Computed values

* P2Pd3Y (space group C2/m): r2SCAN formation energy -0.95 eV/atom
* MoIr2 (space group Cmcm): r2SCAN bulk modulus 350 GPa
* BiSiTe3 (space group P-31m): HSE06 theoretical least direct gap 1.30 eV; vs expt.: BiSiTe3 (R-3): band gap 0.25 eV (infrared absorption edge)
* Cu5Zn4Te3O18 (space group C2/c): r2SCAN (remark: the magnetic order is undecided) net magnetic moment 0.00 μB/atom
* Ag2MgSiTe4 (space group I-42m): r2SCAN shear modulus 14 GPa, Young's modulus 39 GPa
* ZnGeAsP (space group I212121), start: r²SCAN: GW (G₀W₀@r2SCAN) theoretical band gap 1.73 eV
* strontium metagermanate (space group P-1): HSE06 net magnetic moment 0.00 μB/atom
* orthorhombic lanthanum indium oxide (space group Pnma): the study of doping limits (r2SCAN, against HSE06's band edges) n-type doping limit below the conduction-band bottom 0.36 eV, p-type doping limit above the valence-band top 0.78 eV
* ilmenite CdTiO3 (space group R-3): r2SCAN mean electron effective mass 2.34 m_e
* Sc3Te (space group Cmcm): r2SCAN+rVV10 formation energy -0.69 eV/atom
* Sc3MoO6 (space group R-3): r2SCAN+U+rVV10 density 4.53 g/cm³, energy above competing phases 20 meV/atom
* C4OZr5 (space group R-3m): r2SCAN net magnetic moment 0.00 μB/atom
* Bi4GeS7 (space group P-3m1), point defect Zr_Bi: a hydrogen-like model (on r2SCAN+rVV10's band mass) (remark: a hydrogen-like estimate) defect's deepest level by HSE06, from the nearer band edge 0.00 eV, Zr's donor level below the conduction-band bottom, by HSE06 0.00 eV
* CdO6PtRh2 (space group Cmmm), neutral point defect V_O, O-rich: r2SCAN formation energy 2.68 eV
* Hf2Se2Si (space group R-3m): r2SCAN+rVV10 shear modulus 29 GPa, Young's modulus 72 GPa
* zinc-blende AlP (space group F-43m): HSE06+D3 theoretical band gap 2.22 eV; vs expt.: band gap 2.5 eV (4 K, excitonic edge of the indirect gap)
* Co2ErSi2(105) surface (space group I4/mmm), no spin: r2SCAN surface energy 2.08 J/m2
* Zr3N (space group Immm), no spin: r2SCAN density 6.49 g/cm³, cohesive energy 6.46 eV/atom, states at Fermi level 0.628 per eV per atom
* CuF5Rb2 (space group P4/mmm): r2SCAN volume 18.3 Å³/atom
* AsBaBeFO4 (space group Cc): HSE06 theoretical band gap 6.69 eV
* karrooite (MgTi2O5) (space group Cmcm): DD-r2SCANH excess of the least direct gap over the band gap by DD-r2SCANH 0.05 eV
* AlBaGaS4 (space group Fddd): r2SCAN+rVV10 density 3.41 g/cm³, energy above competing phases 0 meV/atom, cohesive energy 4.62 eV/atom
* BaO16V8 (space group P-1): r2SCAN+U bulk modulus 143 GPa
* Nb2VC2 (space group C2/m), (101) surface: PBEsol surface energy 2.50 J/m2
* dysprosium oxysulfate (space group C2/c): HSE06 (remark: 4f levels left out) theoretical band gap 7.11 eV
* Al2Fe3W (space group Cmmm): r2SCAN density 9.26 g/cm³, energy above competing phases 108 meV/atom, cohesive energy 4.95 eV/atom, states at Fermi level 0.09 per eV per atom
* AsNSr3 (space group Pm-3m): HSE06 theoretical band gap 1.24 eV
* titanium disulphide (space group R-3m), point defect F_i: the study of a defect (r2SCAN+rVV10, against HSE06's band edges) defect's formation energy in mid-gap, under the growth that favours it 1.58 eV, interstitial's formation energy in mid-gap, from its element -1.96 eV
* HfTe5 (space group Cmcm): r2SCAN+D4 formation energy -0.51 eV/atom
* CuAu3 (space group Pm-3m), neutral Cu vacancy, Cu-rich: r2SCAN formation energy 0.30 eV
* LaO6Y3 (space group Ia-3), point defect F_i: r2SCAN, against HSE06's band edges defect's acceptor level, above the valence-band top 0.92 eV, defect's deepest level, from the nearer band edge 0.92 eV
* Cs5I2P2(311) surface (space group Cmce): r2SCAN+rVV10 (remark: may be polar) surface energy 0.25 J/m2